Calculations on ordered W0.5Mo0.5O3 in P4mm with LDA (remark: doubtful: it includes the strain energy of another functional's geometry) yield a formation energy from the elements of -2.39 eV atom⁻¹.
With vdW-DF-cx, we obtain for Si8C7Ge in Pm (remark: doubtful: it includes the strain energy of another functional's geometry) a formation energy from the elements of -0.01 eV atom⁻¹.
With PBEsol, we obtain for LiLaSn2O6 in I-42m a formation energy from the elements of -2.18 eV atom⁻¹.
In experiments on CuSbSe2 (Pnma), the formation enthalpy is -98.49 kJ/mol (powder, 298 K, EMF). Calculations on copper antimony diselenide (CuSbSe2) in R3m with PBE+D3 (remark: doubtful: it includes the strain energy of another functional's geometry) yield a formation energy from the elements of 0.02 eV atom⁻¹.
With SevenNet-0 (machine-learned potential), we obtain for CaSc2HfO6 in P4/mmm a formation energy from the elements of -2.82 eV atom⁻¹.
Calculations on InB2AsBi2 in Cm with PBE yield a formation energy from the elements of 0.49 eV atom⁻¹.
Calculations on RuPt3GeSi3 in Pm with PW91 (remark: doubtful: it includes the strain energy of another functional's geometry) yield a formation energy from the elements of -0.60 eV atom⁻¹.
Calculations on Ba2SbVO6 in Pm with PBEsol yield a formation energy from the elements of -2.30 eV atom⁻¹.